DFT results

[r²SCAN] ScHfIrCu [F-43m, No. 216], Ti replacing Hf, sublattice concentration 1/8: length of lattice vector a = 6.452 Å, average bond length at the dopant site (8 nearest neighbors) = 2.730 Å, volume change per atom = -0.945 %
[r²SCAN] PdCo3SiGe3 [Cm, No. 8], (0 1 0) slab, t_film = 3.6 Å: E_vac − E_F = 4.83 eV
[PBEsol] TaVGe [P4/nmm, No. 129], (1 0 0) slab, t_film = 8.9 Å: density of states within about 0.2 eV of the Fermi energy = 0.795 states/eV per atom
[optB88-vdW] ordered SnMoS3.5Te0.5 [Cm, No. 8], Se replacing S (site 4 of 5), sublattice concentration 1/28 (remark: doubtful: it includes the strain energy of another functional's geometry): energy of substitution = 0.47 eV
[r²SCAN] ordered Cd0.875Zn0.125S0.25Se0.75 [Pm, No. 6], Cl replacing S (next to 3 Cd and 1 Zn), sublattice concentration 1/4: length of lattice vector a = 7.407 Å, unit-cell edge length b = 4.270 Å, unit-cell parameter c = 14.20 Å, average bond length at the dopant site (4 nearest neighbors) = 2.747 Å, volume change per atom = 1.971 %
[PBEsol] LiNbF6 [R-3, No. 148]: length of lattice vector a = 5.508 Å, unit-cell parameter c = 13.57 Å [experiment: a = 5.318, c = 13.586 Å (299 K, synchrotron powder XRD)]
[LDA] CuAl3 [R-3m, No. 166]: density of states within about 0.2 eV of the Fermi energy = 0.365 states/eV per atom
[PBEsol] MnRhCoZn [F-43m, No. 216]: length of lattice vector a = 5.782 Å, density = 9.696 g/cc, average distance from each atom to its closest neighbor = 2.504 Å, shortest nearest-neighbor distance = 2.504 Å
[r²SCAN] IrSn4 [P4/nbm], (100) surface, 12.7 Å film: specific surface energy = 0.95 J/m²
[r²SCAN+D4] BaSrTe2 [R3m], Sb substituting for Te (site 2 of 2), 1 in 14: calculated largest gap near E_F = 1.636 eV, calculated ε(lowest unoccupied) − ε(highest occupied) = 0.000 eV
[BEEF-vdW] Co2Pt [I4/mmm, No. 139], (1 1 0) slab, t_film = 5.6 Å: density of states within about 0.2 eV of the Fermi energy = 1.242 states/eV per atom, spin polarisation near the Fermi level = -64.86 %, largest on-site spin moment = 1.921 Bohr magnetons
[r²SCAN] ordered Zr3Sn0.5Ge0.5Si [Amm2, No. 38]: E_form = -0.82 eV/atom
[HSE06] MgRuAs [P-62m]: density of states within about 0.4 eV of the Fermi energy = 0.321 states/eV per atom
[r²SCAN] CaCuSb [P6_3/mmc, No. 194], Bi replacing Ca, sublattice concentration 1/8: energy of substitution = 3.63 eV
[PBE0] AuAlS2 [P4_2/m, No. 84], neutral Au vacancy, 32 atoms per supercell: calculated largest gap near E_F = 3.734 eV, calculated ε(lowest unoccupied) − ε(highest occupied) = 0.751 eV, total magnetic moment per cell = 1 Bohr magnetons, largest on-site spin moment = 0.284 Bohr magnetons
[PBEsol] Ag2PdSn [P-6m2, No. 187]: density of states within about 0.4 eV of the Fermi energy = 0.486 states/eV per atom